First-principles data

Formula; Space group; Theory; V/N [Å^3/atom]; lab value
RbK2TlBr6; R3; r2SCAN+rVV10; 37.9; -
demartinite (K2SiF6); -; DFT (r2SCAN); 13.8; volume = 14.16 Å³/atom (diffraction)
Li3Rh2PuS6; C2/m; DFT (r2SCAN); 17.1; -
monoclinic Na2CeSbTe4; P2/m, #10; r2SCAN+rVV10; 32.4; -